Computed values

DFT (PBEsol) run on NaSbTe₂ in R-3m, in the AgSbTe₂ lattice finished: ⟨dNN⟩ = 2.996 angstrom, ⟨dNN⟩ (Na site, 6-fold coordination) = 3.003 angstrom
DFT (PBEsol) run on Co₂HfSi₂ in I4/mmm, ε_biax = -2.4% in the (001) plane finished: lattice strain Δd/d0 of the (001) planes = 1.844 %
PET-OMat-S (machine-learned potential) run on TaTiCrC in P-3m1 finished: frequency of the lowest Γ-point optical mode (negative values denote imaginary frequencies) = 42.92 cm-1
DFT (r2SCAN) run on InCl₃, two-dimensional structure finished: calculated Eg (direct) = 4.614 eV
SevenNet-l3i5 (machine-learned potential) run on RuIr2Ni3Si3 in Amm2 finished: isotropic shear modulus μ (Hill approximation) = 65.94 GPa, modulus of elasticity (Hill average) = 181.7 GPa
DFT (PBE) run on TiNb₂N₃ in I4/mmm, uniaxial [110] strain of +1% finished: cell parameter a = 3.104 angstrom, c = 13.07 angstrom, density = 7.272 g cm⁻³, ⟨dNN⟩ = 2.147 angstrom, d_min(N–first shell) = 2.109 angstrom, maximum distance from N to its first-shell neighbors = 2.229 angstrom
DFT (PBE) run on Ba₃SeTe₂ in P-6m2 (remark: without LO-TO splitting) finished: highest Γ-point phonon frequency = 135 cm-1
rSCAN run on TaNbTiN3 in P-6 finished: DOS within ~0.4 eV of EF = 0.247 states/eV per atom
DFT (r2SCAN) run on RhNiAuZn in F-43m finished: DOS within ~0.2 eV of EF = 0.818 states/eV per atom, average vF = 2.254 10⁵ m/s, spin polarization around the Fermi energy = -75.27 %, max. atomic spin moment ms = 0.766 Bohr magnetons
PW91 run on Mg₃Sb₂ in P-3m1 finished: calculated band gap = 0.2 eV; vs observed: band gap = 0.82 eV (α, 298 K)
DFT (PBEsol) run on ordered Hf₀.₅Ti₀.₅NbN₂ in Pmm2 finished: cell parameter a = 3.081 angstrom, cell parameter along the b axis = 4.372 angstrom, c = 6.204 angstrom, density = 9.302 g cm⁻³, ⟨dNN⟩ = 2.161 angstrom, d_min(Nb–first shell) = 2.186 angstrom
DFT (PBEsol) run on TiWCP in R3m, ε_biax = +3.6% in the (10-10) plane finished: cell parameter a = 3.107 angstrom, c = 18.20 angstrom, density = 8.743 g cm⁻³, ⟨dNN⟩ = 2.206 angstrom, d_min(Ti–first shell) = 2.084 angstrom, maximum distance from Ti to its first-shell neighbors = 2.133 angstrom
DFT (PBE) run on Na₄ZrCO₆ in C2 finished: conduction-band effective mass = 0.59 m0
DFT (r2SCAN) run on ZrSi in Cmmm finished: average volume per atom = 18 Å3/atom; vs observed: ZrSi (Cmcm): volume = 17.49 Å³/atom (diffraction)
DFT (PBE) run on NbTi₃Si₄ in Pmmm finished: average volume per atom = 15 Å3/atom
DFT (PBE) run on ordered Ga₀.₅Al₀.₅N in P3m1 (remark: without LO-TO splitting) finished: highest Γ-point phonon frequency = 684 cm-1